Crystal, Symmetry, System, expt., Functional, Remark, Result
MoRh2Cu, I4/mmm, -, -, r²SCAN-L, -, energy of formation -0.12 eV/atom
LaNi2P2, #139, at 6 GPa, LaNi2P2 (I4/mmm) at ambient pressure: volume 15.47 Å³/atom (diffraction), r2SCAN, -, volume 14.8 Å³/atom
TiMoCN, #166, -, -, PET-OMAD-S (machine-learned potential), -, bulk modulus 262 GPa
Rb2YScS4, #164, -, -, PBEsol, -, elastic Debye temperature 324.0 K
SrCu, #166, -, -, HSE06, -, density of states within about 0.2 eV of the Fermi level 0.399 states/eV per atom
sulfuric acid, #15, at 3 GPa, -, PET-OMAD-S+D3(BJ) (machine-learned potential), without LO-TO splitting, top optical phonon 2634 cm-1
Pb4Se2STe, #8, +1% uniaxial strain along [001], -, GFN1-xTB (tight binding), without LO-TO splitting, top optical phonon 249 cm-1
BaScAgS2Se, Cmcm, -, -, DD-PBE0, -, calculated smallest direct gap 2.125 eV
fluorite-type CoSi2, Fm-3m, +2% biaxial strain in the (001) plane, unstrained CoSi2 (Fm-3m): volume 12.87 Å³/atom (diffraction), LDA, -, volume 12.5 Å³/atom
Mg4CdSe5, #160, -, -, PBEsol+D4, -, hole mass (harmonic mean over directions) 0.445 m_e
In3AsSb2, P-4m2, -, -, PET-OMAD-S (machine-learned potential), -, volume 32.4 Å³/atom
K2GaBiO4, #10, -, -, MACE-MPA-0 (machine-learned potential), -, energy of formation -1.54 eV/atom
tin monosulfide, #156, -0.75% biaxial strain in the (0001) plane, "unstrained SnS (orthorhombic, Pnma): band gap 1.08 eV (single crystal, 300 K, indirect, optical absorption)", B3LYP, -, calculated band gap 1.25 eV
RuNi2Cu, #187, -2.25% uniaxial strain along [1-100], -, MACE-MPA-0 (machine-learned potential), -, volume 11.9 Å³/atom
TiWS3Se, #156, -, -, HSE06+D3(BJ), -, bulk modulus 66 GPa
SrCuSn, P4/nmm, -, -, PBEsol, -, lowest optical phonon at the zone centre (negative if imaginary) 35.61 cm⁻¹; resistivity from phonons at 300 K (in the basal plane) 23.54 μΩ cm; resistivity from phonons at 300 K (along c) 188.4 μΩ cm; electron-phonon coupling constant λ 0.469; electrons' mean free path at 300 K 6.380 nm